Within HSE06, LaSc2In2N5 (lanthanum scandium indium nitride) [Imm2] is found to have a theoretical bandgap energy of 1.77 eV.

Within r2SCAN, the Cu-Pt-In compound Cu2PtIn [I4/mmm] (constrained to the Rh2PtIn lattice) (remark: doubtful) is found to have a c-axis unscreened plasma energy of 7.865 eV.

Within PBEsol, MgCdZn4Se4STe [P1] is found to have an effective mass of electrons of 0.11 m_e.

Within PET-OMat-S (machine-learned potential), the Y-Hf-Pt-Zn compound YHfPt4Zn2 [P-6m2] is found to have a bulk modulus K of 138 GPa.

Within r2SCAN, LaCuO2 (lanthanum copper oxide) [P6_3/mmc] is found to have a unit-cell parameter a of 3.851 Å, a c lattice constant of 11.27 Å, a ρ of 5.381 g/cc and an average nearest-neighbor distance of 1.958 Å.

Within HSE06, NbVWSi6 (niobium vanadium tungsten silicide) [Fmm2] is found to have an electronic DOS in a window of about ±0.2 eV centered on the Fermi energy of 0.256 states/eV per atom.

Rb2CrH5 (rubidium chromium hydride) [P4/mmm] was studied in LDA (remark: not the ground state), where its total magnetic moment per atom equals 0.38 μB per atom.

Within HSE06, the Mg-Sc-Ag compound MgSc2Ag [Fm-3m] (constrained to the MgY2Ag lattice) is found to have an electronic DOS in a window of about ±0.2 eV centered on the Fermi energy of 0.712 states/eV per atom and an average v_F of 5.326 10⁵ m/s.

L12 Pt3Sn [Pm-3m] ((111)-plane biaxial strain: +1%, cell clamped out of plane) was studied in vdW-DF-C09, where its lowest ω_opt(Γ) (< 0 if imaginary) equals 83.94 cm^-1.

Within PET-OMAD-S (machine-learned potential), alpha-BeO (+3.6% shear deformation between [11-20] and [0001]) is found to have a direction-averaged lattice contribution to the thermal conductivity at 300 K of 313.9 W/mK, a κ_ph(300 K) perpendicular to the c axis of 315.8 W/mK, a c-axis phonon thermal conductivity κ_ph at T = 300 K of 310.1 W/mK and an average κ_L at 300 K (isotopically pure) of 319.9 W/mK. In experiments on unstrained BeO (P63mc), the thermal conductivity is 240 W/(m K) (298 K). In experiments on unstrained BeO (bromellite, P63mc), the thermal conductivity is 370 W/(m K) (in the basal plane). In experiments on unstrained BeO (wurtzite, P63mc), the thermal conductivity is 250 W/(m K) (ceramic).

RuTe2 (ruthenium telluride) [Pa-3] was studied in LDA, where its average volume per atom equals 21.3 Å^3/atom. Experiment gives it a volume of 21.75 Å³/atom (diffraction).

Within PBEsol, CsNaSe (cesium sodium selenide) [P4_2/mmc] is found to have an effective mass of electrons of 0.29 m_e.